RbFeF6 in R-3m
functional: SCAN
magnetization M: 0.38 μ_B/atom

MgCuNiAl in F-43m, on the lattice of MgPtNiAl
functional: r²SCAN
magnetization M: 0.00 μ_B/atom

MnPbAl2 in I4/mmm, constrained to the MnGaAl2 lattice
functional: LDA+SOC
magnetization M: 0.43 μ_B/atom

Ti3Mo2Co in P4/mmm
functional: LAK
magnetization M: 0.05 μ_B/atom

MnPd5 in P-62m, +2.25% shear strain between [1-100] and [11-20]
functional: HISS
remark: not the ground state
magnetization M: 0.97 μ_B/atom

Fe2Al3 in P-3m1
functional: r²SCAN
remark: not the ground state
magnetization M: 0.84 μ_B/atom

V2NiPd5 in I4/mmm
functional: WC
magnetization M: 0.30 μ_B/atom

IrPt2Fe in Pmmm
functional: GGA-PBEsol
remark: not the ground state
magnetization M: 0.78 μ_B/atom

FeNi4 in Immm, biaxially strained by -1.5% in the (100) plane
functional: WC
magnetization M: 1.04 μ_B/atom
experimental value: unstrained Ni0.8Fe0.2 (alloy, Fm-3m): saturation moment per atom = 1 μB

MnFe2Si in Fm-3m, +1.2% shear strain between [110] and [001]
functional: GGA-PBEsol
magnetization M: 0.75 μ_B/atom
experimental value: unstrained MnFe2Si (Fm-3m): saturation moment per atom = 0.4625 μB (2 K, spontaneous magnetization)

HfFe5 in Cmmm
functional: GGA-PBEsol
magnetization M: 1.63 μ_B/atom

Hf2VRu in P4/mmm
functional: rSCAN
remark: not the ground state
magnetization M: 0.70 μ_B/atom